LiSmP4O12 (C2/c): theory against experiment

### Volume
| source | value | notes |
|---|---|---|
| r2SCAN | 12.55 Å³/atom | calculated |
| experiment | 12.56 Å³/atom | 298 K, diffraction |